Task: estimate the optB86b-vdW result for tetragonal BiOI.
Answer: cell volume per atom 24.7 A^3/atom
Experiment gives it a volume of 24.34 Å³/atom (295 K, diffraction).

Task: estimate the optB86b-vdW result for Tl2CeP2S7 [P21/c].
Answer: spin moment per Ce atom 0.95 Bohr magnetons